Simulation summary

formula; symmetry; system; theory; remark; highest zone-center phonon [cm-1]; expt.
stannite copper cadmium tin selenide; I-42m, tetragonal; uniaxial strain ∥ [001]: +1.5%; r2SCAN; without LO-TO splitting; 227; -
ordered YSb0.2P0.8; Immm, orthorhombic; -; SevenNet-l3i5 (machine-learned potential); without LO-TO splitting; 264; -
Na2MgCl4; Cmmm, orthorhombic; -; r2SCAN+D3(BJ); without LO-TO splitting; 308; -
alpha-Sn; Fd-3m; -1% biaxial strain in the (110) plane; PBEsol; without LO-TO splitting; 187; Sn (diamond cubic (alpha-Sn), Fd-3m): highest zone-centre phonon 198 cm⁻¹ (film, 300 K, Raman spectroscopy)